First-principles data

When ordered ZnS0.5Te0.5 (space group No. 156) is calculated with DFT-LDA, the volume per atom is 23 Å³ per atom. When TaVS2Se2 (space group P3m1) is calculated with PBE+D3(BJ), the volume per atom is 19 Å³ per atom. When Al2YLaO6 (space group No. 44) (-1.5% uniaxial strain along [001]) is calculated with GGA-PBEsol, the volume per atom is 10 Å³ per atom. When PtSeTe (space group No. 156) (-2.4% uniaxial strain along [11-20]) is calculated with GGA-PBE, the volume per atom is 24 Å³ per atom. We ran PBE+U on CrFeF5 (space group No. 2) and found that its volume per atom is 14 Å³ per atom. When CoMgO2 (space group No. 47) (+1% biaxial strain in the (100) plane) is calculated with rigid-ion Morse (force field), the volume per atom is 10 Å³ per atom. When LiScH2F2 (space group No. 160) is calculated with optB88-vdW, the volume per atom is 11 Å³ per atom. When rhombohedral CsGeI3 is calculated with r²SCAN, the volume per atom is 44 Å³ per atom. When it is measured, the volume is 42.79 Å³/atom (293 K, diffraction). When K2CdSe2O6 (space group R-3m) is calculated with DFT-LDA, the volume per atom is 15 Å³ per atom. When it is measured, the volume is 16.14 Å³/atom (298 K, diffraction). We ran rev-vdW-DF2 on C (space group R-3m) and found that its volume per atom is 9 Å³ per atom. When C (Fd-3m) is measured, the volume is 5.67 Å³/atom (323 K, diffraction). We ran DFT-LDA on CoFe2Pt4Ni5 (space group Pmm2) and found that its volume per atom is 12 Å³ per atom. When SnSi2Ge3 (space group No. 44) is calculated with GGA-PBEsol, the volume per atom is 23 Å³ per atom. We ran MACE-MPA-0 (machine-learned potential) on B2 CoFe (space group Pm-3m) (at 3 GPa) and found that its volume per atom is 12 Å³ per atom. When CoFe (Pm-3m) at ambient pressure is measured, the volume is 11.66 Å³/atom (diffraction). We ran GGA-PBE on Sn6As3I2Cl (space group No. 12) (at 0.5 GPa) and found that its volume per atom is 30 Å³ per atom. When mawbyite (H2PbFe2As2O10) (no spin) is calculated with GGA-PBE, the volume per atom is 11 Å³ per atom. In the lab, H2PbFe2As2O10 (C2/m) shows a volume of 11.50 Å³/atom (diffraction). We ran DFT-LDA on ordered Ta0.5Nb0.5Bi (space group No. 44) and found that its volume per atom is 22 Å³ per atom.